compound  space group  case  method  remark  result  lab value
InTe  Fm-3m  -  DFT (PBE)  -  electronic DOS in a window of about ±0.2 eV centered on the Fermi energy 0.456 states/eV per atom  -
MoP  P-6m2  (11-20) surface, 9.6 Å film  DFT (PBEsol)  -  electronic DOS in a window of about ±0.2 eV centered on the Fermi energy 0.907 states/eV per atom  -
(1 0 0) GaIn3Te4 surface  I-42m  thickness t = 12.4 Å  HSEsol  -  conduction band minimum below the vacuum level 4.7 eV  -
AlZr2N3  I4/mmm  -  r2SCAN meta-GGA  -  electronic DOS in a window of about ±0.2 eV centered on the Fermi energy 0.187 states/eV per atom  -
(11-20) InSc3N4 surface  R-3m  thickness t = 4.9 Å  PET-MAD-S 1.6 (machine-learned potential)  -  γ_surf 2.9 J/m2  -
SnGeSi3  R3m  neutral Si vacancy (site 1 of 6), 30-atom cell, from the pure elements  DFT (PBEsol)  -  formation energy E_f 2.6 eV  -
(11-20) ZnMg2S3 surface  P-3m1  thickness t = 9.1 Å  HSE06@PBE  -  calculated bandgap energy 2.0 eV  -
Pt3TeSe5  P31m  -  DFT (PBE)  -  electronic DOS in a window of about ±0.4 eV centered on the Fermi energy 0.297 states/eV per atom  -
InAlAsSb  R3m  neutral In-on-As antisite, 28-atom cell, from the pure elements  PET-MAD-S 1.6 (machine-learned potential)  -  formation energy E_f 1.0 eV  -
AgNa3O2  Ibam  -  r2SCAN+rVV10  -  calculated largest E_g near the Fermi energy 1.504 eV; calculated ε(lowest unoccupied) − ε(highest occupied) 1.504 eV  -
Al6AsP3Sb2  C2  -  DFT (PBEsol)  -  average distance between As and its 4 nearest neighbours 2.475 angstrom; average distance between P and its 4 nearest neighbours 2.406 angstrom  -
Bi3Sb3Se5S4  -  free-standing 2D crystal  PBE+D3(BJ)  -  E_vac − E_VBM 5.7 eV  -
MoWS2Te2  P3m1  Ta at the W position (Ta_W), site fraction 1/4  rev-vdW-DF2  -  calculated ε(lowest unoccupied) − ε(highest occupied) 0.000 eV  -
Si2GeO6  C222  -  SevenNet-l3i5 (machine-learned potential)  -  atomic volume 15 Å³/atom  -
Mo  Im-3m  (110) surface, 15.7 Å film  DFT (PBE)  -  electron work function 4.6 eV  work function = 4.95 eV ((110) face)
Ga3InSb4  P-43m  neutral Li interstitial defect (Li_i), 32-atom supercell, referenced to the pure elements  PBE+D2  doubtful: it includes the strain energy of another functional's geometry  formation energy E_f -1.1 eV  -
α-quartz SiO2  P3121  (0001) surface, 9.2 Å film  DFT (PBE)  -  E_vac − E_VBM 8.4 eV  SiO2 (amorphous): ionisation energy = 9.4 eV
Sn3Ge4C  P-43m  -  PET-MAD-S 1.6 (machine-learned potential)  -  atomic volume 24 Å³/atom  -
ZrHfBr4Cl4  P2  -  PBE+D3(BJ)  -  mixing energy relative to HfZrCl8 and HfZrBr8 in the P2 structure 0.301 meV/atom  -
rock-salt LuBi  Fm-3m  (001) surface, 12.4 Å film  revPBE  -  electron work function 3.8 eV  -
ZnMgI4  P2/m  free-standing 2D crystal, layer number N = 1  PBE+D3(BJ)  -  calculated bandgap energy 2.1 eV  -
L12 Ni3Pt  Pm-3m  neutral C interstitial, 32-atom cell, Pt-rich  PET-OMat-S (machine-learned potential)  -  formation energy E_f 0.5 eV  -
(11-20) Bi-I surface  -  thickness t = 6.9 Å  DFT (PBE)  -  mean nearest-neighbour distance 2.951 angstrom; vertical distance between the film's topmost and bottommost nuclei 4.301 angstrom; minimum interatomic distance 2.855 angstrom  -
NbV2TiSi4  Pmm2  -  DFT (PBEsol)  -  mass density 5.235 g cm⁻³; mean nearest-neighbour distance 2.564 angstrom; average distance between Nb and its 12 nearest neighbours 2.754 angstrom  -
Cu3Co  C2/c  -  MEAM (force field)  -  atomic volume 12 Å³/atom  -
Y3AlN4  R-3m  Ge substituting for N (next to 6 Y), 1 in 16  DFT (PBEsol)  -  substitutional energy 6.2 eV  -
AuPd  P4/nmm  -  DFT-LDA  doubtful  electronic DOS in a window of about ±0.2 eV centered on the Fermi energy 0.846 states/eV per atom  -
Al3PAsSb  P3m1  Sn at the P position (Sn_P), site fraction 1/4  r2SCAN meta-GGA  -  lattice parameter a 4.104 angstrom; cell length c 10.21 angstrom; mean dopant–neighbour distance over the 4 closest atoms 2.598 angstrom; change in cell volume per atom 2.908 %  -
(1 1 0) half-Heusler PtMgSb surface  F-43m  thickness t = 9.0 Å  DFT (PBE)  -  electron work function 4.3 eV  -
(0001) δ-Ni2Al3 surface  -  thickness t = 19.6 Å  r2SCAN meta-GGA  doubtful: it includes the strain energy of another functional's geometry  γ_surf 1.9 J/m2  -
GaB6As  C2  neutral As antisite on the Ga site (As_Ga) (site 1 of 2), simulation box of 32 atoms  r2SCAN meta-GGA  -  greatest distance moved by any host atom 0.516 angstrom  -
BN (boron nitride)  -  Zn substitutional on B in a sheet, biaxial ε∥ = +1.6%, doping level 1 in 16  DFT-LDA  doubtful: it includes the strain energy of another functional's geometry  substitutional energy 6.4 eV  -